Hf2S2SeTe (Pm), -1.5% uniaxial strain along [010], other dimensions held by DFT-PBEsol => theoretical electronic band gap 0.00 eV
VTaS5 (#107) by DFT-PBEsol => formation energy -0.43 eV per atom
BeY3PS4 (P-43m), -3% biaxial strain in the (001) plane by PET-MAD-S 1.6 (machine-learned potential) => strain-induced change in total energy 11.39 meV/atom, average in-plane normal stress (+ tensile, − compressive) -2.764 GPa
MnTiLa2O6 (#225) by DFT-PBE => net magnetization 0.11 μB per atom
Ti3HfSi4 (#31) by DFT-PBE => theoretical electronic band gap 0.00 eV
FePt (iron platinum) (#166) by vdW-DF-C09 => mean atomic volume 13.7 Å^3/atom [lab value: FePt (P4/mmm): volume = 13.70 Å³/atom (diffraction)]
L12 Pt3Ni (#221) by PET-OMat-S (machine-learned potential) => bulk modulus 224 GPa
Sc3LaO6 (R3) by MACE-MPA-0 (machine-learned potential) => formation energy -3.63 eV per atom
3R-gallium(II) selenide, -1% (0001) biaxial strain by PBE+D3(BJ) => ε_⊥ (normal to the (0001) plane) 0.645 %
Al2Ti (#71), using the NiAl2 cell parameters by DFT-PBE => theoretical electronic band gap 0.00 eV
PbHfMg2O6 (#38) by DFT (LDA) => min. optical phonon freq. at Γ (imag. as negative) -158.5 cm^-1
VTiO4 (#113) by DFT-PBEsol => net magnetization 0.17 μB per atom
GeBrI, sheet by HSE06@PBE => theoretical electronic band gap 3.07 eV
GdNiSb (F-43m) by LAK => largest atomic spin magnetic moment 6.812 Bohr magnetons
Pb2HfNbO6 (P4/mmm), P4/mmm order with 67% unlike pairs by PET-OMAD-S (machine-learned potential) => energy relative to the Fm-3m ordering -1.184 meV/atom
AlNbTiC (#187), -0.8% (0001) biaxial strain by DFT-PBEsol => mean atomic volume 13.8 Å^3/atom
Sn2CaLi (#216) by PET-MAD-S 1.6 (machine-learned potential) => formation energy -0.26 eV per atom
TiNbSe3Te (#156) by DFT-r2SCAN (remark: doubtful: the average over energy may be far from the value at the Fermi level itself, and can even change the other way) => near-Fermi-level density of states (DOS, window half-width ≈ 0.2 eV) 0.802 states/eV per atom
ZnSnF6 (zinc hexafluorostannate) (#6), +1% (100) biaxial strain by SevenNet-0+D3(BJ) (machine-learned potential) => mean atomic volume 13.3 Å^3/atom [lab value: unstrained ZnSnF6 (R-3): volume = 13.55 Å³/atom (diffraction)]
MnTe2 (manganese ditelluride) (#205), +1.5% (110) biaxial strain by DFT-PBE => volumetric mass density 6.872 g/cc, mean nearest-neighbour distance 2.738 Å, shortest Te–neighbor distance in the first coordination shell 2.722 Å, longest Te–X distance (X = first-shell neighbor) 2.776 Å, ε_⊥ (normal to the (110) plane) -1.098 % [lab value: unstrained MnTe2 (Pa-3): density = 6.15 g/cm³ (from lattice constant)]
IrFeVGe (#216) by SevenNet-l3i5 (machine-learned potential) (remark: not the ground state) => Hill shear modulus 49.24 GPa, polycrystalline Young's modulus (Hill) 136.4 GPa, c11 229.1 GPa, c12 181.6 GPa, c44 79.86 GPa, ν_VRH 0.385
Ca6MgTl (R-3m), -3% biaxial strain in the (0001) plane by DFT-r2SCAN => lattice parameter a 5.628 Å, lattice parameter c 28.71 Å, volumetric mass density 2.968 g/cc, mean nearest-neighbour distance 3.431 Å, shortest Tl–neighbor distance in the first coordination shell 3.430 Å, longest Tl–X distance (X = first-shell neighbor) 3.556 Å
HfWMo2N4 (C2/m) by SevenNet-l3i5 (machine-learned potential) => Hill shear modulus 101.2 GPa, polycrystalline Young's modulus (Hill) 267.1 GPa, ν_VRH 0.320, longitudinal sound velocity v_l (polycrystalline) 5.675 km/s, polycrystalline transverse sound velocity 2.922 km/s, θ_D from the mean sound velocity 442.3 K
HgMgSe2 (#156) by MACE-MPA-0 (machine-learned potential) => c44 13.66 GPa, ν_VRH 0.342, longitudinal sound velocity v_l (polycrystalline) 3.378 km/s, polycrystalline transverse sound velocity 1.656 km/s, θ_D from the mean sound velocity 180.1 K